## orthorhombic CoP
B3LYP results
a-axis length: 5.112 Å
lattice parameter b: 3.288 Å
lattice parameter c: 5.595 Å
expt.: a = 5.076, b = 3.281, c = 5.599 Å (diffraction, on the paper's own axes)

## orthorhombic SiS2
r²SCAN results
a-axis length: 5.785 Å
lattice parameter b: 9.928 Å
expt.: a = 5.564 Å (structure determination, on the paper's own axes)